First-principles data

According to HISS, ScGe<sub>2</sub> (Cmcm, orthorhombic) has a calculated band gap of 0.0 eV. In experiments on it, the band gap is 0 eV (a metal, no gap).